We ran LDA on Mn₂InGe (P4/mmm) (remark: doubtful: it includes the strain energy of another functional's geometry) and found that its formation energy is 0.17 eV/atom.
When RbCuF₆ (R3̄m) is calculated with PET-MAD-S 1.6 (machine-learned potential), the formation energy is -1.65 eV/atom.
We ran PBE+U on CrMnO₃ (Pna2₁) and found that its formation energy is -2.12 eV/atom.
When KLiWO4 (I-4) is calculated with GGA-PBEsol, the formation energy is -2.20 eV/atom.
When In₄Pb (P3̄m1) is calculated with HSE06 (remark: doubtful: it includes the strain energy of another functional's geometry), the formation energy is 0.01 eV/atom. Experiment gives In0.8Pb0.2 (alloy, I4/mmm) a formation enthalpy of 0.7949 kJ/mol (315 K, liquid tin solution calorimetry).
We ran GGA-PBEsol on ZnSnS (P3m1) and found that its formation energy is -0.25 eV/atom.
When Te3Se4 (C2/m) is calculated with LDA, the formation energy is 0.08 eV/atom.
We ran PBEsol+D3 on Bi₂Au₂Sn (P3m1) (remark: doubtful: it includes the strain energy of another functional's geometry) and found that its formation energy is 0.05 eV/atom.
We ran revTPSS on Rh₅Ag₃ (Pmm2) (remark: doubtful: it includes the strain energy of another functional's geometry) and found that its formation energy is 0.29 eV/atom.
When TaW₂B₄ (Immm) is calculated with GGA-PBEsol, the formation energy is -0.54 eV/atom.
We ran rev-vdW-DF2 on In₆Se₅S (P3m1) and found that its formation energy is -0.50 eV/atom.
When Sr₃PbO₄ (Pm3̄m) is calculated with r²SCAN, the formation energy is -2.52 eV/atom.
When ZnPd₂In (P6₃/mmc) is calculated with LDA, the formation energy is -0.37 eV/atom.
We ran LDA on Be₂CuScTe₄ (I4̄2m) and found that its formation energy is -0.42 eV/atom.
When EuHg (R3̄m) is calculated with PET-OMat-S (machine-learned potential) (remark: doubtful: it relaxed to a cell whose proportions differ from the given one's by over 8%), the formation energy is -0.42 eV/atom.
We ran PET-OMat-S (machine-learned potential) on SnCd₅S₃TeSe₂ (Cm) and found that its formation energy is -0.44 eV/atom.